First-principles data

Au2AlGaS4 in I-4, same cell size and shape as Ag2AlGaS4 by HSE06 hybrid DFT → calculated band gap 1.5 eV
MgCd2SeTe2 in Cm by DD-r²SCANH → calculated band gap 2.2 eV
ScAgTe2 in P-3m1 by HSE06 hybrid DFT → calculated band gap 0.9 eV
Ta3Rh5 in Amm2, same cell size and shape as Mo3Rh5 by HSE12 → calculated band gap 0.0 eV
PbB2ZrS6 in R-3 by HSE06 hybrid DFT → calculated band gap 1.9 eV
CsMgZn3As3 in Pmm2 by r²SCAN+SOC → calculated band gap 0.5 eV
Sc2ZrN2 in R-3m by DFT (PBEsol) → calculated band gap 0.0 eV
K2CdSiTe4 in I-42m, sheared by +1.2% between the [110] and [001] axes by DD-r²SCANH → calculated band gap 2.3 eV
TiSi2C3 in P3m1, -3% uniaxial deformation along [0001], cell otherwise fixed by TM → calculated band gap 1.2 eV
CdSe in P42/mnm by HSE06 hybrid DFT → calculated band gap 1.7 eV [lab value: CdSe (hexagonal, P63mc): band gap = 1.74 eV]
alpha-AgGaO2 in R-3m, +2% uniaxial strain along [11-20], other dimensions held by DFT (PBEsol) → calculated band gap 0.6 eV [lab value: unstrained AgGaO2 (R-3m): optical gap = 2.38 eV (optical onset)]
Y2NBi in P4/nmm by rMS-RPBEl → calculated band gap 0.0 eV
VNiGa2 in P4/mmm by r2SCAN meta-GGA → calculated band gap 0.0 eV
Mg4ZnCdS6 in C2/m by r2SCAN meta-GGA → calculated band gap 2.2 eV
NaPtPS4 in I4/mcm by B1WC → calculated band gap 2.6 eV
Fe2PtPd in P4/mmm, +1.6% biaxial strain in the (001) plane by HLE17 → calculated band gap 0.0 eV
NaAg3SiSe4 in P-43m, same cell size and shape as NaAg3TiSe4 by GW (G0W0 from HSE06) → calculated band gap 1.8 eV
Lu5In in P4/mmm, same cell size and shape as Y5In by HISS → calculated band gap 0.0 eV
Zn3S2Te in P3m1, -1.5% (0001) biaxial strain by HSE06 hybrid DFT → calculated band gap 1.2 eV
In2Ga2BAs5 in I-4m2 by HSE06 hybrid DFT → calculated band gap 0.6 eV
Ga3B2As4Sb in Imm2 by HSE06 hybrid DFT (remark: doubtful) → calculated band gap 0.3 eV
LaNi4In in F-43m by HSE06 hybrid DFT → calculated band gap 0.0 eV
tellurobismuthite (Bi2Te3), -1.5% [11-20] uniaxial strain by r²SCAN+D3(BJ) → calculated band gap 0.7 eV [lab value: unstrained Bi2Te3 (R-3m): band gap = 0.15 eV (300 K)]
TiO2 in I-4, same cell size and shape as GeO2 by DD-PBE0 → calculated band gap 6.9 eV [lab value: unstrained TiO2 (phase not stated): band gap = 3.3 eV]